Calculated properties

1. MnCu2Ga intermetallic (No. 225), relaxed from Fm-3m: LDA magnetic moment per atom 0.84 μB per atom
2. ordered Zr0.125Ti0.875S (No. 187): PET-MAD-S 1.6 (machine-learned potential) (remark: without LO-TO splitting) highest optical phonon frequency at Γ 382 cm⁻¹
3. Zr5Mo (Cmmm), at 16 GPa: PBEsol+DMFT largest persistent d-electron local moment in the paramagnet 0.135 μB, maximum instantaneous local moment of a d shell 1.730 μB, quasiparticle mass enhancement 1/Z 1.024
4. potassium silver carbide (KAgC2) (No. 131): PBEsol heat of formation 0.47 eV atom⁻¹
5. ordered BaSe0.8Te0.2 (No. 87): sX-LDA computed electronic band gap 2.26 eV
6. SrNiSi2 (Cmcm), on the lattice of SrNiGe2: PBEsol computed electronic band gap 0.00 eV
7. CdAgCuSiSe2Te2 (No. 5): HSE06 cell volume per atom 27.0 Å³ per atom
8. ZnCoSr2O2S2 (No. 156): BEEF-vdW cell volume per atom 19.6 Å³ per atom
9. Cd2BeSe2Te (No. 156): MACE-MPA-0 (machine-learned potential) heat of formation -0.55 eV atom⁻¹
10. V2RhNi intermetallic (No. 123): PBEsol heat of formation -0.25 eV atom⁻¹
11. ordered In0.4Ga0.6P0.8Sb0.2 (No. 160): BEEF-vdW heat of formation -0.24 eV atom⁻¹
12. AlB2-type zirconium diboride: SCAN cell volume per atom 10.2 Å³ per atom; vs experiment: volume 10.18 Å³/atom (diffraction)
13. VMoIr10 (Imm2): optB88-vdW mean density of states in a window of roughly ±0.4 eV centred on E_F 0.863 states/eV per atom
14. C3H9ClSi (No. 11): DD-r²SCANH computed electronic band gap 9.60 eV
15. Cu2HfTe3 (Imm2): PET-OMat-S (machine-learned potential) (remark: doubtful: the cell is unstable against strain in DFT) bulk modulus B_0 49 GPa
16. ordered Cd0.5Hg0.5SnSe2 (No. 10): HSE06 (remark: doubtful: it includes the strain energy of another functional's geometry) heat of formation -0.36 eV atom⁻¹
17. CoRu3Ni3 (Imm2): HISS mean density of states in a window of roughly ±0.2 eV centred on E_F 0.373 states/eV per atom, spin polarisation in the vicinity of the Fermi level -20.16 %, max. atomic spin moment m_s 2.033 μB
18. tetramanganese nitride (No. 221): SevenNet-0 (machine-learned potential) cell volume per atom 10.5 Å³ per atom; vs experiment: volume 11.57 Å³/atom (diffraction)
19. chromium carbide (CrC2) (No. 191): PBEsol+DMFT (remark: not the ground state) largest persistent d-electron local moment in the paramagnet 2.488 μB, maximum instantaneous local moment of a d shell 3.025 μB
20. ZrIr2Pt intermetallic (No. 123): LDA mean density of states in a window of roughly ±0.2 eV centred on E_F 0.461 states/eV per atom, mean Fermi velocity ⟨v_F⟩ 5.992 10⁵ m/s
21. Hg4Cd2Se3S3 (No. 1), (010) plane strained biaxially by +2%: r2SCAN strain-induced change in total energy 5.063 meV atom⁻¹, half-trace of the in-plane stress tensor (compression negative) 1.524 GPa
22. CuBeSe2 (I-42d), +1% uniaxial strain along [110], other dimensions held: HSE06 mean density of states in a window of roughly ±0.2 eV centred on E_F 0.514 states/eV per atom
23. Cu2VAlO4 (P-3m1): PBEsol magnetic moment per atom 0.03 μB per atom
24. iridium monosilicide (No. 14): r2SCAN heat of formation -0.67 eV atom⁻¹; vs experiment: IrSi (Pnma): formation enthalpy -0.69383 eV/atom